Calculations on cubic Zn7Pt (Fm-3m, no. 225) ((110) biaxial strain, ε = +0.5%) with r2SCAN (remark: doubtful: the k-mesh, or the interpolation on it, may be too coarse) yield a cell volume per atom of 14 Å³/atom.
Calculations on hexagonal CaBaAsH (P63mc, no. 186) with MACE-MPA-0 (machine-learned potential) yield a Hill shear modulus of 17.64 GPa, an E_VRH of 44.79 GPa, an elastic tensor component C11 of 55.17 GPa, an elastic tensor component C12 of 25.16 GPa, an elastic tensor component C13 of 22.84 GPa and an elastic tensor component C33 of 42.37 GPa.
With HSE06, we obtain for orthorhombic Al6AgCoRu2 (Amm2, no. 38) (under 10 GPa) a cell volume per atom of 13 Å³/atom.
Calculations on triclinic GaRuFe (P1, no. 1) with PBEsol yield a D_calc of 9.900 g/cm3, a mean nearest-neighbour distance of 2.480 Å, a cell length a of 5.072 Å, a b-axis length of 5.077 Å and a c of 6.430 Å.
With HLE17, we obtain for rhombohedral Al2In3N4Sb (R3m, no. 160) (under 4.5 GPa) a computed band gap of 0.0 eV.
Calculations on orthorhombic In2MgTe4 (Ama2, no. 40) with PBEsol yield a formation energy per atom of -0.4 eV atom⁻¹.
With PBEsol, we obtain for Ti3C2N (Immm) a cell volume per atom of 10 Å³/atom.
Calculations on trigonal Cu2LaMgSb2 (P-3m1, no. 164) with LDA (remark: doubtful: it includes the strain energy of another functional's geometry) yield a formation energy per atom of -0.5 eV atom⁻¹.
With PBEsol, we obtain for β1-AlCu3 (Fm-3m, no. 225) ((110) biaxial strain, ε = +0.75%) a cell volume per atom of 12 Å³/atom.
Calculations on NbRu5Al4 (P4/mmm) (at 6 GPa) with MS-B86bl yield a D(E) averaged from about 0.2 eV below to about 0.2 eV above EF of 0.589 states/eV per atom.
Calculations on ScAl2GaN4 (Cmmm) with SevenNet-l3i5 (machine-learned potential) yield a minimum optical phonon frequency ω_min at the Γ point (imaginary modes negative) of 135.1 cm⁻¹.
Calculations on monoclinic V4GaIn3O16 (C2, no. 5) with PBEsol (remark: doubtful) yield an electron band mass of 2.24 mₑ.
Calculations on BaVI4 (P2/m) with r2SCAN+D3(BJ) yield a compression modulus of 14 GPa.
Calculations on trigonal PtIrBaO6 (P312, no. 149) with HSE06 yield a computed band gap of 1.1 eV.
With CHGNet 0.3.0 (machine-learned potential), we obtain for rhombohedral HgK4P2 (R-3m, no. 166) ((11-20) biaxial strain, ε = +0.5%) a cell volume per atom of 36 Å³/atom. Experiment gives unstrained HgK4P2 (R-3m) a volume of 35.78 Å³/atom (diffraction).
Calculations on tetragonal In2Sc2Ga3N7 (I4/mmm, no. 139) with PET-OMat-S (machine-learned potential) yield a formation energy per atom of -0.4 eV atom⁻¹.